DFT results

formula & symmetry & system & theory & volume [Å³/atom] & measured \\
\hline
SrMnO$_4$ & I4$_1$/a & - & r2SCAN meta-GGA & 13.7 & - \\
YVNi & P$\bar{4}$m2 & - & r2SCAN meta-GGA & 17.3 & - \\
PdHf$_2$O$_6$ & P2$_1$2$_1$2$_1$ & - & r2SCAN meta-GGA & 11.8 & - \\
MgSc$_2$O$_4$ & P$\bar{1}$ & - & r2SCAN+U & 11.1 & - \\
Ca3ScAlSb4 & R3c & - & r2SCAN meta-GGA & 29.4 & - \\
Ag$_3$ZnO$_2$ & Pc & - & r2SCAN meta-GGA & 14.3 & - \\
anti-bixbyite Be$_3$P$_2$ & - & - & r2SCANh & 13.2 & - \\
Mg$_5$Sn$_3$Ge$_2$P$_{10}$ & I$\bar{4}$ & - & r2SCAN meta-GGA & 23.8 & - \\
Nb$_3$MoMn$_8$Sn$_4$ & Pm$\bar{3}$m & - & r2SCAN meta-GGA & 16.5 & - \\
Ti2ReB3 & Pnma & - & r2SCAN meta-GGA & 10.1 & - \\
BaMoAgP$_3$ & Pc & - & r2SCAN meta-GGA & 21.3 & - \\
Au2ZrOSe4 & P21/m & - & r2SCAN+rVV10 & 22.2 & - \\
Pt$_2$Au$_2$IrO$_5$ & C2/m & - & r2SCAN meta-GGA & 13.6 & - \\
α-quartz SiO2 & P3221 & - & r2SCAN meta-GGA & 12.6 & volume = 12.55 Å³/atom (diffraction) \\
HfZrCr4 & F-43m & - & DFT (PBEsol) & 14.5 & - \\
Cu$_2$SeO$_6$ & P$\bar{1}$ & - & r2SCAN+rVV10 & 11.3 & - \\
CoFeSe$_3$ & Pmn2$_1$ & - & r2SCAN+rVV10 & 22.8 & - \\
AgAsO$_3$ & C2/c & - & r2SCAN meta-GGA & 14.3 & AgAsO3 (Pca21): volume = 13.57 Å³/atom (diffraction) \\
Zn$_2$GaSbN$_4$ & Pc & - & r2SCAN+rVV10 & 12.3 & - \\
NaTiVO$_5$ & P2$_1$/c & no spin & r2SCAN meta-GGA & 12.4 & - \\
PrH3 & Pmmn & - & r2SCAN meta-GGA & 10.5 & - \\
Hf$_2$Nb$_2$Mn$_6$GaAl & P$\bar{3}$m1 & - & r2SCAN meta-GGA & 15.5 & - \\
InWO$_3$ & P$\bar{1}$ & - & r2SCAN+rVV10 & 13.4 & - \\
Cd$_4$SiAs$_2$Te$_3$ & C2 & - & r2SCAN+rVV10 & 29.9 & - \\